Computed values

NaPbBi (Cmmm, No. 65)
functional: r2SCAN+rVV10
V/N: 28.8 A^3/atom

NaGaCl4 (I-42m)
functional: r2SCAN+rVV10
V/N: 25.9 A^3/atom

tetragonal perovskite barium zirconium sulfide
functional: r2SCAN+rVV10
V/N: 24.8 A^3/atom

Zn₃AsCl₃ (P3̄m1, No. 164)
functional: r2SCAN+rVV10
V/N: 21.6 A^3/atom

K2LiAlAs2 (Pmmn)
functional: r2SCAN+rVV10
V/N: 26.5 A^3/atom

La₂Zr₃O₉ (P1̄, No. 2)
functional: r2SCAN meta-GGA
V/N: 13.4 A^3/atom

Ba₃SnO (P6₃/m, No. 176)
functional: HSE06 hybrid DFT
V/N: 33.2 A^3/atom
lab value: Ba3SnO (Pm-3m): volume 32.34 Å³/atom (diffraction)

Li2Mg5Ge2Te8 (P-3m1)
functional: r2SCAN+rVV10
V/N: 25.6 A^3/atom

YMgAu₂ (Fm3̄m, No. 225)
functional: DFT (PBE)
V/N: 20.9 A^3/atom

La₂NiZnI (P6̄m2, No. 187)
functional: r2SCAN+rVV10
V/N: 27.4 A^3/atom

La3Au3Sb4 (I-43d)
functional: r2SCAN meta-GGA
V/N: 26.6 A^3/atom

niobium diantimonide (C2/m, No. 12)
functional: r2SCAN+rVV10
V/N: 22.6 A^3/atom
lab value: volume 22.35 Å³/atom (diffraction)

LiYMgBr₆ (P312, No. 149)
functional: r2SCAN+rVV10
V/N: 28.1 A^3/atom

ordered Mg₀.₅Hg₀.₅O (P6₃/mmc, No. 194)
functional: HSE06 hybrid DFT
V/N: 13.4 A^3/atom

zircon-type scandium arsenate (I4₁/amd, No. 141)
functional: HSE06 hybrid DFT
V/N: 11.5 A^3/atom

TlAsO₃ (P3̄1m, No. 162)
functional: HSE06 hybrid DFT
V/N: 21.2 A^3/atom